formula & space group & case & experimental value & functional & result \\
\hline
MgGeAs2 & I-42d & - & - & r²SCAN+rVV10 & K0 61 GPa \\
Na3Au2Sn & Fmm2 & - & - & r²SCAN & net magnetization 0.00 μB per atom \\
trigonal BiAlTeO₆ & #149 & - & - & r²SCAN & mass density 6.81 g/cm3; energy above the convex hull of competing phases -12 meV per atom; atomization energy per atom 4.63 eV/atom \\
LiInS2 & Pna21 & - & - & a photovoltaic cell's simulation (drift-diffusion, with HSE06's gap and AMSET on r²SCAN's bands) & optical-to-electrical conversion efficiency under 450 nm laser irradiation 0.00 % \\
orthorhombic Li₃Cu₁₃ & #38 & (211) slab & - & r²SCAN & specific surface energy 1.42 J/m^2 \\
orthorhombic LiLaNi & #62 & (010) slab, spin polarization neglected & - & r²SCAN & vacuum work function 2.72 eV \\
orthorhombic BaF2 & Pnma & - & BaF2 (Fm-3m): smallest direct gap = 11.0 eV (far-UV reflectance) & HSE & calculated smallest direct band-gap energy Eg,dir 9.12 eV \\
orthorhombic Al₅Sb₃Te₃ & #25 & - & - & diffusion Monte Carlo on cohesion (with LDA's fixed nodes) & DMC cohesive energy 3.41 eV/atom \\
hexagonal Ti₆BAs₂ & #189 & - & - & r²SCAN & net magnetization 0.00 μB per atom \\
Ca3SiBr2 & C2/m & - & - & the RPA on formation and cohesion (on r²SCAN's orbitals) & ΔEf^RPA -1.33 eV/atom; cohesive energy E_coh from ACFDT-RPA 3.25 eV/atom \\
orthorhombic Al(SeH)Se & #29 & - & - & r²SCAN & mass density 3.37 g/cm3; energy above the convex hull of competing phases 15 meV per atom; atomization energy per atom 3.37 eV/atom \\
Nb₂GeC MAX phase & - & - & - & r²SCAN & average volume per atom 14.3 Å3/atom \\